Within HSE06, Ba2SrWO6 (Fm-3m) (on the lattice of Ba2SrSeO6) is found to have a theoretical band gap of 4.5 eV.

Within r²SCAN, LiSbSr (P4/nmm) is found to have a volume of 28 Å³/atom. In the lab, LiSbSr (Pnma) shows a volume of 27.29 Å³/atom (diffraction).

AgRh2Sc3 (P4/mmm) was studied in GGA-PBEsol, where its bulk modulus equals 121 GPa.

Within GGA-PBEsol, WC-type BOs is found to have a volume of 10 Å³/atom.